Simulation summary

FeSi (P21/c), -0.8% uniaxial strain along [100] by CHGNet 0.3.0 (machine-learned potential) => cell volume per atom 10.9 Å³ per atom
Al7Mo6 (R-3m, No. 166) by HSE06 hybrid DFT => cell volume per atom 14.7 Å³ per atom
C8H10N2O6 (P1), -1.2% uniaxial strain along [100] by r2SCAN+D3(BJ) => cell volume per atom 8.9 Å³ per atom [experiment: unstrained C8H10N2O6 (P1): volume = 9.63 Å³/atom (293 K, diffraction)]
MoPt3Se8 (C2/m) by r2SCAN+rVV10 => cell volume per atom 21.3 Å³ per atom
Nb3O6Sn (P6322, No. 182) by BEEF-vdW => cell volume per atom 14.5 Å³ per atom
AlCdF5 (Immm, No. 71) by r2SCAN meta-GGA => cell volume per atom 13.1 Å³ per atom
NZr6 (P-31m, No. 162), -0.5% axial strain in the [11-20] direction by r2SCAN meta-GGA => cell volume per atom 20.7 Å³ per atom
Mg2C (Fm-3m), -0.75% biaxial strain in the (001) plane by DFT (PBEsol) => cell volume per atom 13.1 Å³ per atom
HfN2V2 (Immm, No. 71) by r2SCAN meta-GGA => cell volume per atom 11.5 Å³ per atom
GaIn3S2Te2 (F222, No. 22), 6 GPa by WC (remark: doubtful: the k-mesh, or the interpolation on it, may be too coarse) => cell volume per atom 23.3 Å³ per atom
CdPb4S5 (I4, No. 79) by PET-OMAD-S (machine-learned potential) => cell volume per atom 24.6 Å³ per atom
C3Si2 (C2/m, No. 12) by PET-MAD-S 1.6+D3(BJ) (machine-learned potential) => cell volume per atom 9.8 Å³ per atom
Cd4SSe2Te (P-4m2, No. 115), -0.5% axial strain in the [001] direction by PET-OMAD-S+D3(BJ) (machine-learned potential) => cell volume per atom 27.7 Å³ per atom
Pt3S5Se (R3, No. 146) by rev-vdW-DF2 => cell volume per atom 18.6 Å³ per atom
Ag4Ba3CaF4Se2Te2 (I4mm, No. 107), ε_biax = +1.6% in the (001) plane by DFT (PBEsol) => cell volume per atom 22.2 Å³ per atom
cubic Ge2In2O7 by r2SCAN meta-GGA => cell volume per atom 10.5 Å³ per atom [experiment: Ge2In2O7 (C2/m): volume = 12.54 Å³/atom (diffraction)]
B6CaCrV (Imm2, No. 44), ε_biax = -1.6% in the (001) plane by PET-OMAD-S (machine-learned potential) => cell volume per atom 9.0 Å³ per atom
Co4Pt5Ni (P2/m) by DFT (PBEsol) => cell volume per atom 12.9 Å³ per atom
CoInSn (F-43m, No. 216) by LAK => cell volume per atom 20.4 Å³ per atom
Cl2GeSeSr4 (P2/m, No. 10) by PET-OMAD-S (machine-learned potential) => cell volume per atom 30.5 Å³ per atom
Hf2O8PbZr (P-42m, No. 111) by r2SCAN meta-GGA => cell volume per atom 11.3 Å³ per atom
Co7Pt (Fm-3m), +2% biaxial strain in the (001) plane by r2SCAN meta-GGA => cell volume per atom 11.7 Å³ per atom
FeRh2Ga3 (P4/mmm) by HSE06 hybrid DFT => cell volume per atom 12.8 Å³ per atom
Ag4Zn2TiGeTe8 (C2) by DFT (PBEsol) => cell volume per atom 29.5 Å³ per atom
Ag3In4Ni5 (P3m1, No. 156), +1.5% axial strain in the [11-20] direction by MACE-MPA-0 (machine-learned potential) => cell volume per atom 16.0 Å³ per atom
CaP2SnSr (Cmc21, No. 36) by AM05 => cell volume per atom 26.4 Å³ per atom
Cu4Ti3 (I4/mmm, No. 139), ε_biax = +2.4% in the (001) plane by PET-OMat-S (machine-learned potential) => cell volume per atom 14.4 Å³ per atom [experiment: unstrained Cu4Ti3 (I4/mmm): volume = 13.86 Å³/atom (diffraction)]
Ag7Cu (Fm-3m, No. 225) by N12-SX => cell volume per atom 16.9 Å³ per atom
CdPbSn2Te4 (Pmm2, No. 25) by r2SCAN meta-GGA => cell volume per atom 31.9 Å³ per atom
Ca3ZnO4 (Amm2) by MACE-MPA-0 (machine-learned potential) => cell volume per atom 17.3 Å³ per atom
C15 NbCo2 (Fd-3m), +1.5% uniaxial strain along [001] by r2SCAN meta-GGA => cell volume per atom 12.4 Å³ per atom [experiment: unstrained NbCo2 (Fd-3m): volume = 12.95 Å³/atom (diffraction)]
SiGe (Pmma) by r2SCAN meta-GGA => cell volume per atom 21.3 Å³ per atom